Calculated properties

CeCl2F6 (I-42m)
functional: HSE
theoretical direct band gap: 1.82 eV

GaLiSSe (Cc)
functional: HSE
theoretical direct band gap: 3.59 eV
crystallographic density Dx: 3.60 g/cm³
decomposition energy ΔEd (compound minus competing phases): 3 meV atom⁻¹

ordered Rb0.5Li0.5I (Pna21)
functional: r²SCAN
theoretical direct band gap: 4.37 eV

NaLiTe (P4/nmm)
functional: HSE
theoretical direct band gap: 3.20 eV

Rb3PdF5 (Pnma)
functional: HSE
theoretical direct band gap: 3.95 eV

AsMoSeTe (P-3m1)
functional: HSE
theoretical direct band gap: 1.54 eV

lead metavanadate (C2/m)
functional: HSE
theoretical direct band gap: 3.19 eV
expt.: PbV2O6 (Pnma): band gap = 2.6 eV

antimony thiophosphate (C2221)
functional: HSE06+D3
theoretical direct band gap: 2.62 eV
crystallographic density Dx: 3.23 g/cm³

CuSe3TlZr (Cmcm)
functional: HSE
theoretical direct band gap: 1.09 eV

CuGe2P3 (Cmc21)
functional: HSE06+D3
theoretical direct band gap: 1.37 eV
crystallographic density Dx: 4.51 g/cm³
decomposition energy ΔEd (compound minus competing phases): 16 meV atom⁻¹
expt.: CuGe2P3 (E1, F-43m): optical gap = 0.9 eV (powder, 300 K, diffuse reflection); CuGe2P3 (phase not stated): density = 4.318 g/cm³

PbSnSe2 (Pmn21)
functional: HSE
theoretical direct band gap: 1.34 eV

AgI4LaO12 (Cc)
functional: HSE
theoretical direct band gap: 3.99 eV

MoO3·2H2O (P1)
functional: HSE
theoretical direct band gap: 4.52 eV

MgGaF3 (R3m)
functional: HSE
theoretical direct band gap: 4.91 eV

CuKSe3Sn (P2221)
functional: HSE
theoretical direct band gap: 1.28 eV
crystallographic density Dx: 4.68 g/cm³
decomposition energy ΔEd (compound minus competing phases): 42 meV atom⁻¹
expt.: CuKSe3Sn (C2/c): band gap = 1.04 eV

As3CsO5 (P21/c)
functional: r2SCAN+rVV10
theoretical direct band gap: 3.19 eV

elpasolite CoF6KRb2
functional: r²SCAN
theoretical direct band gap: 2.69 eV

ilmenite-type TiSnO3 (R-3)
functional: HSE
theoretical direct band gap: 2.65 eV

wurtsalt ZnZrN2 (P3m1)
functional: r2SCAN+D4
theoretical direct band gap: 3.11 eV

KCd3Cl7·4H2O (P21/m)
functional: HSE
theoretical direct band gap: 5.04 eV

KNbS2 (P63/mmc)
functional: HSE
theoretical direct band gap: 1.66 eV
crystallographic density Dx: 4.10 g/cm³
decomposition energy ΔEd (compound minus competing phases): 3 meV atom⁻¹

BaS3Tl4 (I4/mcm)
functional: HSE
theoretical direct band gap: 1.19 eV

MoO6TeZn (P21212)
functional: HSE
theoretical direct band gap: 4.51 eV
crystallographic density Dx: 5.19 g/cm³
decomposition energy ΔEd (compound minus competing phases): 17 meV atom⁻¹
expt.: density = 5.3 g/cm³ (orthorhombic, directly measured, not from cell)

Cl5Rb (Cm)
functional: HSE
theoretical direct band gap: 3.40 eV

BNbO4 (I41/amd)
functional: HSE
theoretical direct band gap: 4.27 eV

arsenopyrite (iron arsenic sulfide)
functional: HSE
theoretical direct band gap: 1.65 eV
expt.: band gap = 0.78 eV

AuSbSe (Pca21)
functional: HSE
theoretical direct band gap: 0.64 eV

RbF (P63/mmc)
functional: r²SCAN
theoretical direct band gap: 6.15 eV
expt.: RbF (NaCl structure, Fm-3m): band gap = 10.3 eV

AgK2Sb (Cmcm)
functional: HSE
theoretical direct band gap: 1.96 eV

NaRbS (P4/nmm)
functional: HSE
theoretical direct band gap: 3.54 eV

ZnBeTe2 (P-4m2)
functional: HSE
theoretical direct band gap: 2.79 eV

Ba2Mn2OSb2 (P63/mmc)
functional: HSE
theoretical direct band gap: 1.62 eV
theoretical Eg^SOC: 1.29 eV
expt.: band gap = 0.61 eV (single crystal, transport gap)